Simulation summary

Measurements on BaS (Fm-3m) find a bulk modulus of 55.1 GPa (powder, isothermal, pressure derivative assumed 5.5, static compression). When rock-salt BaS (Fm-3m) is calculated with r2SCAN0, the bulk modulus K is 46 GPa.

When Ba1 Na1 O9 P3 (P2_12_12_1, orthorhombic) is calculated with revPBE+D3, the theoretical minimum direct energy gap is 5.68 eV.

As measured, SbI3 (R-3) has a band gap of 2.2 eV. When rhombohedral SbI3 (on the r2SCAN+rVV10 structure) is calculated with G0W0 from r2SCAN, the theoretical band gap E_g is 3.00 eV.

Experimentally, CrAs (Pnma) has a = 3.49 Å (oP8, on the paper's own axes). We ran revPBE on orthorhombic CrAs and found that its a-axis length is 5.653 Å, its lattice parameter b is 3.681 Å and its lattice parameter c is 6.229 Å.

Experiment gives In4 Te3 (Pnnm) a band gap of 0.48 eV. We ran GLLB-SC on In4 Te3 (Pnnm, orthorhombic) (on the r2SCAN+rVV10 structure) and found that its theoretical minimum direct energy gap is 0.38 eV.

We ran r2SCANh on scheelite SrWO4 (I4_1/a, tetragonal) and found that its clamped-ion dielectric permittivity ε(∞) is 3.24.

We ran vdW-DF-cx on Co1 Ge3 La1 (I4mm, tetragonal) and found that its ΔH_f is -0.68 eV atom⁻¹.

In experiments on Fe2TiO4 (Fd-3m), the volume is 11.14 Å³/atom (diffraction). When inverse spinel Fe2TiO4 (Imma, orthorhombic) is calculated with PET-OMATPES (a learned potential that was trained on r2SCAN), at its own relaxed structure and not DFT's (remark: in space group Pnma), the cell volume per atom is 10.9 Å3/atom.